Formula & Space group & Method & Remark & Result & experiment \\
\hline
RuIn3 & P42/mnm & B3LYP & - & cell length a 7.111 Å; lattice parameter c 7.442 Å & a = 7.003, c = 7.247 Å (diffraction) \\
monoclinic TlGaSe2 & C2/c & optB86b-vdW & it relaxed far from the starting structure & cell length a 10.811 Å; b 10.823 Å; lattice parameter c 15.722 Å; crystallographic angle β 102.64 deg & a = 10.772, b = 10.771, c = 15.636 Å (monoclinic layered, literature crystal structure, on the paper's own axes) \\